Calculated properties

orthorhombic PbSi7 [Cmm2] by DFT-r2SCAN -> calculated band gap 0.00 eV
α-germanium(II) selenide, +1% strain applied along the [010] axis by DFT-HSE06 -> calculated band gap 1.49 eV; vs experiment: unstrained GeSe (Pnma): band gap = 1.2 eV (optical)
ZrCuNi3Ga [R3m] by WC -> calculated band gap 0.00 eV
trigonal Zn2BeSeTe2 [P3m1] by DFT-PBEsol -> bulk modulus B 58 GPa
orthorhombic ordered In0.2Ga0.2Al0.6As [Imm2] by r²SCAN+rVV10 -> E_form -0.51 eV atom⁻¹
YAg2Al3 [P6/mmm] by DFT-r2SCAN -> density ρ 5.728 g/cm3, average nearest-neighbor distance ⟨d_NN⟩ 2.757 Å, a-axis length 5.462 Å, c 4.327 Å, mean distance between the silver site and the 6 closest atoms 2.677 Å
Cs3TeF [Pm-3m] by WC -> calculated lowest direct bandgap 2.089 eV
W4Rh [I4/mmm] by MACE-MPA-0 (machine-learned potential) -> shear modulus (VRH average) 79.71 GPa, VRH Young's modulus 217.9 GPa, elastic stiffness c11 333.1 GPa, elastic stiffness c12 258.9 GPa, elastic stiffness c13 223.3 GPa, elastic stiffness c33 379.2 GPa
triclinic AlInZn3Se3S3 [P1] by DFT-PBEsol -> average electron effective mass 0.17 mₑ
AgInSn [Ima2] by DFT-r2SCAN -> density ρ 8.217 g/cm3, average distance from In to its 15 nearest neighbors 3.401 Å, average distance from Sn to its 15 nearest neighbors 3.402 Å
rhombohedral B2PSb [R3m] by r²SCAN+SOC -> calculated lowest direct bandgap 1.111 eV
MnCo2Sn [Fm-3m], +1.5% uniaxial strain along [110] by OFR2 -> net magnetization 1.26 μB per atom; vs experiment: unstrained MnCo2Sn (Fm-3m): saturation moment per atom = 1.27 μB
tetragonal GaZn2PN4 [I-4], (001) in-plane biaxial strain of +2% by optPBE-vdW -> volume 11.2 Å³ per atom
orthorhombic WRuN [Imma] by DFT (LDA) -> E_form -0.11 eV atom⁻¹
hexagonal TiHfOS [P6_3mc] by DFT-HSE06 -> volume 13.0 Å³ per atom
orthorhombic AgYSrSe3 [Cmcm], lattice fixed to that of SrLaAgSe3 by BEEF-vdW -> calculated band gap 1.71 eV